Task: estimate the DFT-PBEsol result for Co2NiSi6 (space group P-3m1).
Answer: mean atomic volume 12.6 Å³/atom

Q: What does MACE-MPA-0+D3(BJ) (machine-learned potential) give for InCu2AlO4 (space group No. 164) (-0.8% isotropic strain within the (0001) plane)?
A: The strain energy per atom is 1.057 meV atom⁻¹ and the half-trace of the in-plane stress tensor (compression negative) is -1.799 GPa.

Task: estimate the AM05 result for wurtzite cuprous iodide (space group No. 186) (uniaxially strained by +3% along [0001]).
Answer: mean atomic volume 26.7 Å³/atom
In experiments on unstrained CuI (P63mc), the volume is 28.51 Å³/atom (diffraction).

Q: What does DFT-PBE give for 4H-copper?
A: The D(E) averaged from about 0.2 eV below to about 0.2 eV above E_F is 0.312 states/eV per atom.

Task: estimate the DFT-PBE result for Ag4OI2 (space group No. 139) (remark: doubtful: it includes the strain energy of another functional's geometry).
Answer: formation energy -0.10 eV per atom

Task: estimate the DFT-PBE result for Heusler Co2FeGe (space group Fm-3m).
Answer: magnetization M 1.42 μB per atom
In experiments on Co2FeGe (Fm-3m), the saturation moment per atom is 1.525 μB (polycrystal, magnetometry).

Q: What does DFT-PBEsol give for CeZrNi4 (space group F-43m) (-3% biaxial strain in the (001) plane)?
A: The theoretical density is 9.380 g/cm^3, the ⟨d_NN⟩ is 2.530 Å, the minimum first-shell coordination distance d_min of Zr is 2.821 Å, the longest Zr–X distance (X = first-shell neighbor) is 2.995 Å and the (001) out-of-plane strain is 3.446 %.

Task: estimate the optB88-vdW result for HfZrCl8 (space group P2) (+0.5% biaxial strain in the (001) plane).
Answer: mean atomic volume 26.8 Å³/atom

Q: What does GFN1-xTB (tight binding) give for B3N2As (space group No. 8)?
A: The wavenumber of the lowest-lying optical phonon at the Brillouin zone centre (negative if imaginary) is 248.5 cm-1.

Q: What does HSE06@PBE give for β-trisilicon tetranitride (starting from the P63 structure)?
A: The calculated band gap is 5.75 eV.
As measured, Si3N4 (amorphous) has a band gap of 5.0 eV (stoichiometric).

Q: What does PET-OMat-S+D3(BJ) (machine-learned potential) give for In2SeS (space group Pnma)?
A: The K_0 is 29 GPa.

Q: What does DFT-PBEsol give for AsTaO4 (space group No. 65) (at p = 1.5 GPa)?
A: The mean atomic volume is 11.9 Å³/atom.

Task: estimate the r2SCAN+D3(BJ) result for SnGeO3 (space group No. 12) (-1.5% isotropic strain within the (001) plane).
Answer: harmonic mean of the directional hole effective masses 0.372 m_0

Task: estimate the WC result for an isolated sheet of TiSSe (-1.5% in-plane uniaxial strain perpendicular to the shortest lattice vector).
Answer: calculated band gap 0.00 eV

Task: estimate the r2SCAN+rVV10 result for Al4PAs3 (space group No. 38) (remark: without LO-TO splitting).
Answer: highest-frequency Γ mode without LO–TO splitting 408 cm-1

Task: estimate the DFT-PBEsol result for BaNi2GeAs (space group C2/m) (C2/m order with 44% unlike pairs).
Answer: unit cell dimension a 12.03 Å, b lattice parameter 4.148 Å, cell parameter along the c axis 8.482 Å, theoretical density 6.827 g/cm^3, ⟨d_NN⟩ 2.517 Å and ∠(a, c) of the conventional cell 112.4 degrees

Q: What does rigid-ion Morse (force field) give for ZnMgGe2O6 (space group No. 8)?
A: The mean atomic volume is 10.9 Å³/atom.

Q: What does SevenNet-l3i5 (machine-learned potential) give for NbTa2Hf2C5 (space group No. 166) (-1% isotropic strain within the (0001) plane)?
A: The strain energy per atom is 3.665 meV atom⁻¹ and the half-trace of the in-plane stress tensor (compression negative) is -5.032 GPa.

Task: estimate the DFT (LDA) result for In2S2Se (space group No. 164).
Answer: D(E) averaged from about 0.2 eV below to about 0.2 eV above E_F 0.420 states/eV per atom

Task: estimate the DFT (LDA) result for ZrTiO4 (space group Pc) (-1.2% biaxial strain in the (010) plane) (remark: doubtful).
Answer: electron effective mass m* 1.83 m_0

Q: What does DFT-PBE give for AlCu (space group No. 187) (-2.25% strain along the [0001] axis, no transverse cell relaxation)?
A: The ⟨d_NN⟩ is 2.561 Å, the minimum first-shell coordination distance d_min of Al is 2.561 Å and the longest Al–X distance (X = first-shell neighbor) is 2.795 Å.

Q: What does PET-OMat-S (machine-learned potential) give for HgZnSeTe (space group No. 160)?
A: The elastic stiffness coefficient c44 is 15.59 GPa.

Q: What does DFT-PBE give for InBe2N2Cl (space group No. 187) (in the unit cell of Be2YN2Cl) (remark: doubtful)?
A: The average high-frequency dielectric constant is 6.585 and the directionally averaged long-wavelength refractive index is 2.566.

Task: estimate the MS2 result for YLuO3 (space group No. 156).
Answer: mean atomic volume 12.8 Å³/atom